trigonal Al2AsSb (No. 156), under biaxial strain of -3.6% in the (10-10) plane by DFT-PBEsol (remark: without LO-TO splitting) → top zone-centre optical mode 375 cm^-1
Nb3Ru (Fm-3m) by HISS (remark: doubtful: differences from other cells or methods may come from unequal k-meshes, smearings or other settings; without LO-TO splitting) → top zone-centre optical mode 245 cm^-1
tetragonal GaAs (gallium arsenide) (No. 136), under biaxial strain of +3.6% in the (001) plane by DFT-r2SCAN (remark: without LO-TO splitting) → top zone-centre optical mode 267 cm^-1 [measured: unstrained GaAs (F-43m): highest zone-centre phonon 269.1 cm⁻¹ (polycrystal, 295 K, micro-Raman)]
triclinic ReCaBr5Cl (No. 1), at the lattice parameters of CaMnBr5Cl by rVV10 (remark: without LO-TO splitting) → top zone-centre optical mode 278 cm^-1